When Al$_3$Hf$_2$Mo (R-3m) is calculated with DFT (r2SCAN), the magnetic moment per atom is 0.0 μ_B/atom.

We ran r2SCAN+rVV10 on Si$_9$Tl (R-3m) (remark: with most of the surface rearranged) and found that its mean surface energy of the equilibrium morphology is 0.69 J m⁻², its fraction of the Wulff shape covered by the predominant {hkl} family is 68 %, its flatness of the Wulff construction is 4.04, its Wulff shape elongation is 1 and its formation energy of a 5 nm nanoparticle is 0.218 eV per atom.

We ran DFT (r2SCAN) on Pt3Ag2Au4 (Cm) and found that its modulus of rigidity (G) is 38 GPa and its Young's modulus is 106 GPa.

We ran r2SCAN+rVV10 on O$_7$Si$_2$Y$_2$ (C2) and found that its volume is 12 Å³/atom. As measured, O7Si2Y2 (C2/m) has a volume of 12.92 Å³/atom (280 K, diffraction).